Q: What does RPA@r2SCAN give for NbW2 [C2/m]?
A: The enthalpy of formation is -0.05 eV/atom.

Q: What does PET-OMat-S (machine-learned potential) give for Rb2PtSe2 [Immm] (+1.2% biaxial strain in the (100) plane)?
A: The average volume per atom is 31.2 Å³ per atom.

Q: What does PBEsol+DMFT give for Zr2TiCu [P4/mmm]?
A: The largest long-lived d-shell local moment in the paramagnetic state is 0.100 Bohr magnetons, the maximum short-time (τ = 0) d-shell moment is 1.636 Bohr magnetons and the mass enhancement m*/m is 1.046.

Q: What does r2SCAN give for Zr2SiGeO8 [I-4m2] (+1% biaxial strain in the (110) plane)?
A: The strain-induced change in total energy is 2.198 meV/atom and the average of the two in-plane principal stresses (tension taken as positive) is 3.077 GPa.

Q: What does LDA give for MgGeAsP [I212121]?
A: The enthalpy of formation is -0.27 eV/atom.

Task: estimate the optB88-vdW result for VPd3 [Pm-3m].
Answer: bulk modulus B 185 GPa
Measurements on VPd3 (I4/mmm) find a bulk modulus of 180.3 GPa (ultrasonic sound velocities at 10 MHz).

Q: What does PET-OMat-S (machine-learned potential) give for IrCo3GeSi3 [R3]?
A: The bulk modulus B is 201 GPa.

Task: estimate the r2SCAN result for Ga2B4As3Sb3 [P3m1].
Answer: effective mass of electrons 0.16 m₀

Task: estimate the PBEsol result for RhZn2Ga [P4/mmm] (on the lattice of RhCu2Ga).
Answer: density of states within about 0.2 eV of the Fermi energy 0.355 states/eV per atom, ⟨v_F⟩ 8.139 10⁵ m/s, free-carrier plasma energy averaged over all directions 7.389 eV, Drude ħω_p (ab-plane component) 7.461 eV, ω_p ∥ c 7.243 eV and ρ × λ (directional average) 7.870 10⁻¹⁶ Ω m²

Task: estimate the GFN1-xTB (tight binding) result for B4P3Sb [P3m1] (+1% uniaxial strain along [1-100]).
Answer: average volume per atom 13.2 Å³ per atom

Task: estimate the r2SCAN result for AlPS2Se2 [P1].
Answer: lattice parameter a 5.760 Å, b lattice parameter 5.771 Å, lattice parameter c 5.946 Å, mass density 3.130 g/cm³ and mean nearest-neighbour distance 2.144 Å

Task: estimate the LDA result for CsKPdCl4 [Pmmm] (-1.5% biaxial strain in the (001) plane).
Answer: strain-induced change in total energy 1.581 meV/atom and average of the two in-plane principal stresses (tension taken as positive) -0.585 GPa

Q: What does AM05+U give for Ba2BiSb2 [Immm]?
A: The density of states within about 0.2 eV of the Fermi energy is 0.437 states/eV per atom.

Q: What does non-SCC DFTB (tight binding) give for zinc-blende boron nitride?
A: The average volume per atom is 6.3 Å³ per atom.
As measured, BN (F-43m) has a volume of 5.91 Å³/atom (diffraction).

Task: estimate the PET-MAD-S 1.6 (machine-learned potential) result for Ba2Mg2CuAg [Imma].
Answer: enthalpy of formation -0.13 eV/atom

Task: estimate the r2SCAN result for Ac2Lu2Te5S [Cm].
Answer: average volume per atom 33.0 Å³ per atom

Q: What does PET-OMat-S (machine-learned potential) give for In4PAs2Sb [I-42m]?
A: The enthalpy of formation is -0.19 eV/atom.

Q: What does PET-OMat-S (machine-learned potential) give for chalcopyrite MgSnAs2 [I-42d]?
A: The enthalpy of formation is -0.30 eV/atom.

Task: estimate the r2SCAN result for CuGaCl4 [I-4].
Answer: enthalpy of formation -1.11 eV/atom

Q: What does PBEsol give for Al2AsSb [Pmm2] (remark: doubtful)?
A: The mean clamped-ion dielectric constant is 11.14 and the n_∞ (orientational average) is 3.337.

Task: estimate the HSE06 result for LaRh2Pd4 [I4/mmm].
Answer: C33 258.8 GPa, C44 55.63 GPa, Voigt-Reuss-Hill Poisson ratio ν_VRH 0.361, longitudinal wave speed c_L in a polycrystal 4.522 km/s, isotropic aggregate V_S 2.111 km/s and θ_D from elastic constants 275.4 K

Q: What does r2SCAN give for Zr4PdHg [P4/mmm]?
A: The lowest Γ-point phonon frequency excluding acoustic modes (imaginary reported as negative) is 69.19 1/cm.

Q: What does r2SCAN+D3(BJ)-ATM give for K3Ta2PO9 [P-3m1]?
A: The enthalpy of formation is -2.59 eV/atom.

Task: estimate the HISS result for Cd2HgZnTe4 [P3m1].
Answer: effective mass of electrons 0.09 m₀

Task: estimate the evGW0@PBEsol result for Al4TeSeS2 [R3m] (at 4 GPa).
Answer: calculated band gap 0.90 eV

Task: estimate the PET-OMat-S (machine-learned potential) result for Mn2OsSi [Pmmm].
Answer: bulk modulus B 175 GPa

Task: estimate the PET-OMat-S+D3(BJ) (machine-learned potential) result for LaYSe3 [Pnma].
Answer: bulk modulus B 57 GPa

Task: estimate the r2SCAN result for CsC4N3 [P-1] (remark: doubtful: two programs disagree under PBEsol).
Answer: average volume per atom 24.3 Å³ per atom

Task: estimate the rVV10 result for HfSTe [P3m1].
Answer: calculated band gap 0.00 eV

Task: estimate the r2SCAN+SOC result for SrMgZrPt2 [I-4m2].
Answer: average volume per atom 22.6 Å³ per atom

Task: estimate the LDA result for AuLi4 [I4/mmm].
Answer: density of states within about 0.2 eV of the Fermi energy 0.369 states/eV per atom

Q: What does PBEsol give for BaAs [P-6m2] (remark: without LO-TO splitting)?
A: The highest Γ-point phonon frequency is 189 1/cm.